Sc3InN4 [Pm-3m], at 5 GPa / MACE-MPA-0 (machine-learned potential) (remark: without LO-TO splitting) / highest zone-center phonon 511 cm⁻¹
cubic aluminium arsenide / r²SCAN (remark: without LO-TO splitting) / highest zone-center phonon 359 cm⁻¹; vs experiment: highest zone-centre phonon = 363 cm⁻¹ (zinc blende, Raman)